We ran DFT (PBE) on HfPb₂O₄ in I4/mmm, tetragonal (4 GPa) and found that its calculated band gap is 1.9 eV.

We ran HSEsol on SnGe2Se3 in Cm (+4.5% shear strain between [001] and [010]) and found that its calculated band gap is 0.3 eV.

We ran PBE+D3(BJ) on MoSnSe₂S₂ in P3m1, trigonal and found that its calculated band gap is 0.0 eV.

We ran GW (G₀W₀@PBE) on AlAs and found that its calculated band gap is 2.1 eV. Experiment gives it a band gap of 2.17 eV (indirect, approximate).

When ordered Y₃Sc₀.₅In₀.₅N₄ in C2/m, monoclinic (applied [001]–[010] shear of +3.6%) is calculated with DFT-LDA, the calculated band gap is 0.4 eV.

We ran r2SCAN meta-GGA on SbFeNi₂O₆ in R3, rhombohedral and found that its calculated band gap is 0.8 eV.

When Ga2PCl in P-6m2 is calculated with PBE+D2, the calculated band gap is 0.8 eV.

We ran PBEsol+D3(BJ) on ordered InGa₀.₅Al₀.₅S₃ in R3, rhombohedral (1 GPa) and found that its calculated band gap is 0.7 eV.

We ran DFT (PBE) on Hf₂InLiO₆ in R3, rhombohedral and found that its calculated band gap is 4.1 eV.

When MgCd2Zn3O6 in Cm is calculated with mBJ, the calculated band gap is 2.2 eV.

We ran rSCAN on B₂NAs in P4̄m2, tetragonal ((110) biaxial strain, ε = -0.5%) (remark: doubtful: the gap is so narrow that the bands may be crossed or inverted) and found that its calculated band gap is 0.1 eV.

We ran HSE06@PBE on Al₃GaIn₂N₆ in Cm, monoclinic and found that its calculated band gap is 2.9 eV.

When Cr₂AgK₃O₈ in P3̄m1, trigonal (using the K₃NaCr₂O₈ cell parameters) is calculated with HSE06 hybrid DFT, the calculated band gap is 3.5 eV.

When MoWS4 in P-6m2 (+2% biaxial strain in the (0001) plane) is calculated with GW (G₀W₀@PBE), the calculated band gap is 1.1 eV. Experiment gives unstrained MoWS4 (alloy, P63/mmc) a band gap of 1.4 eV (photoluminescence at ambient conditions).

We ran r2SCANh on Cu₂O in Pn3̄m, cubic ((111) biaxial strain, ε = +2.4%) and found that its calculated band gap is 1.5 eV. Experimentally, unstrained Cu2O (cuprite, Pn-3m) has a band gap of 2.2 eV.

We ran DFT-LDA on ZrLa₂N₂S₂ in P6̄m2, hexagonal and found that its calculated band gap is 0.1 eV.